{"compound": "CaPb2SnTe4", "space_group": "P2/m", "system": "+2.4% uniaxial strain along [001]", "method": "PET-OMat-S (machine-learned potential)", "average volume per atom [Å³/atom]": 34.5}
{"compound": "LuInSe2", "space_group": "Cm", "method": "DFT-r2SCAN", "average volume per atom [Å³/atom]": 27.6}
{"compound": "NiFe2ZnN", "space_group": "P4/mmm", "method": "MACE-MPA-0 (machine-learned potential)", "average volume per atom [Å³/atom]": 10.9}
{"compound": "TiTa₄", "space_group": "R3̄m", "system": "-1.2% isotropic strain within the (0001) plane", "method": "mBEEF", "average volume per atom [Å³/atom]": 17.0}
{"compound": "post-perovskite magnesium metagermanate", "system": "+0.5% isotropic strain within the (100) plane", "experiment": "unstrained MgGeO3 (C2/c): volume = 10.88 Å³/atom (293 K, diffraction)", "method": "DFT-r2SCAN", "average volume per atom [Å³/atom]": 9.2}
{"compound": "TaNbRu₃", "space_group": "Cmcm", "method": "DFT-PBEsol", "average volume per atom [Å³/atom]": 15.3}
{"compound": "AgIn2AlF6", "space_group": "Fm-3m", "method": "DFT-PBEsol", "average volume per atom [Å³/atom]": 15.0}
{"compound": "Ga₂AlP₃", "space_group": "C222₁", "method": "DFT-PBEsol", "average volume per atom [Å³/atom]": 20.2}
{"compound": "Lu₂PdAg", "space_group": "P4/mmm", "system": "ε_[110] = +1%, uniaxial", "method": "DFT-HSE06", "average volume per atom [Å³/atom]": 21.7}
{"compound": "Ga₂SnTe₄", "space_group": "C2/m", "method": "DFT-PBEsol", "average volume per atom [Å³/atom]": 28.9}
{"compound": "NbSbP2O10", "space_group": "P4mm", "system": "+0.8% biaxial strain in the (001) plane", "method": "DFT-PBEsol", "average volume per atom [Å³/atom]": 11.9}
{"compound": "Sr₂ZrTiO₆", "space_group": "C2/m", "method": "DFT-r2SCAN", "average volume per atom [Å³/atom]": 13.0}
{"compound": "SrBiBS4", "space_group": "C2/m", "method": "DFT (LDA)", "average volume per atom [Å³/atom]": 21.6}
{"compound": "B20 RuGe", "space_group": "P2₁3", "system": "ε_[001] = -1%, uniaxial", "method": "DFT-PBEsol", "average volume per atom [Å³/atom]": 14.0}
{"compound": "SrLa₂SnO₆", "space_group": "R3", "system": "at 4 GPa", "method": "DFT-PBEsol", "average volume per atom [Å³/atom]": 14.9}
{"compound": "Heusler HfPd₂In", "method": "rVV10", "average volume per atom [Å³/atom]": 18.3}
{"compound": "Zn3CdS4", "space_group": "Pm-3m", "method": "r²SCAN+D4", "average volume per atom [Å³/atom]": 17.2}
{"compound": "Cd₃ZnS₂Te₂", "space_group": "P3m1", "system": "at 6 GPa", "method": "DFT (LDA)", "average volume per atom [Å³/atom]": 25.0}
{"compound": "Ca2RuZn3", "space_group": "R-3m", "method": "optPBE-vdW", "average volume per atom [Å³/atom]": 19.2}
{"compound": "LuAg₂", "space_group": "I4/mmm", "method": "DFT-HSE06", "average volume per atom [Å³/atom]": 20.6}
{"compound": "Na₂ScInI₆", "space_group": "R3", "method": "r²SCAN+SOC", "average volume per atom [Å³/atom]": 39.6}
{"compound": "wurtzite CdTe", "space_group": "P63mc", "system": "+2% biaxial strain in the (11-20) plane", "experiment": "unstrained CdTe (F-43m): volume = 34.01 Å³/atom (diffraction)", "method": "PBEsol+D3(BJ)", "average volume per atom [Å³/atom]": 33.8}
{"compound": "L12 MnNi₃", "space_group": "Pm3̄m", "system": "-1.6% isotropic strain within the (001) plane", "experiment": "unstrained MnNi3 (Pm-3m): volume = 11.60 Å³/atom (diffraction)", "method": "MACE-MPA-0 (machine-learned potential)", "average volume per atom [Å³/atom]": 11.3}
{"compound": "Nb2GaC MAX phase", "space_group": "P63/mmc", "system": "+2.4% biaxial strain in the (10-10) plane", "method": "DFT (LDA)", "average volume per atom [Å³/atom]": 14.2}